Compound	Symmetry	Case	Functional	Remark	Volume [Å³ per atom]	expt.
Ge₃SiC₂	Imm2, #44	-	GFN1-xTB (tight binding)	-	16.3	-
Mn₂FeGe	P4/mmm, #123	-	r²SCAN	doubtful: it relaxed to a cell whose proportions differ from the given one's by over 8%	12.8	-
N	C2/m	at 0.5 GPa	rev-vdW-DF2	-	18.7	-
Si₁₃C	Imm2, #44	P = 10 GPa	GGA-PBEsol	-	16.9	-
Ca₂AuO₂I	R3̄m, #166	biaxial ε_∥ = -0.75%, (101̄0) plane	LDA	-	19.8	-
LuRhH₆	R3̄m, #166	-	TPSS	-	7.4	-
Hf₃NbO₈	Cmmm, #65	-	r²SCAN	-	10.7	-
Cu₃Al₂GaSe₆	C2, #5	-	r2SCAN+D3(BJ)	-	21.1	-
SrNi₂Pb₂	I4/mmm, #139	-	GGA-PBEsol	-	22.6	-
MnSe	Cmcm, #63	-	GGA-PBEsol	not the ground state; doubtful: it relaxed to a cell whose proportions differ from the given one's by over 8%	17.5	MnSe (P63mc): volume 24.70 Å³/atom (diffraction)
kyanite (Al₂SiO₅)	-	biaxial ε_∥ = -1.2%, (100) plane	PET-OMat-S+D3(BJ) (machine-learned potential)	-	9.1	unstrained Al2SiO5 (P-1): volume 9.13 Å³/atom (diffraction)
Mg₂In₄AlZnSn₄	I222, #23	-	r²SCAN	-	24.8	-
Sn₄Ge₂Se₃Te₃	P2/m, #10	biaxial ε_∥ = +0.5%, (001) plane	r²SCAN	-	28.0	-
Fe₇Co₅PtNi	P4mm, #99	-	GGA-PBEsol	-	11.3	-
Mg2Hg4SSe5	P3m1	-3% biaxial strain in the (0001) plane	r²SCAN	-	27.0	-
C₂H₆Hg	P2₁/c, #14	P = 2 GPa	rVV10	-	9.4	-
TaNb3Co2Si4	Cm	-	PET-OMat-S (machine-learned potential)	-	14.3	-
Mo₂SSe₃	P3m1, #156	-	LDA	-	18.7	-
stannite Cu₂CdGeTe₄	-	biaxial ε_∥ = +2.4%, (001) plane	LDA	-	27.7	-
BaSrHgPb	F-43m	-	r²SCAN	-	35.7	-
BaSrHg₂Sb₂	P3̄m1, #164	P = 2 GPa	r²SCAN	-	30.5	-
Sc8Ru2LiZn	I4/mmm	-	PET-OMat-S (machine-learned potential)	-	20.5	-
InAlPAs	Pmm2, #25	under uniaxial strain of +3% in the [001] direction	PET-OMat-S (machine-learned potential)	-	25.1	-
MnGeO₂	Cmc2₁, #36	biaxial ε_∥ = -1%, (010) plane	rev-vdW-DF2	-	13.3	-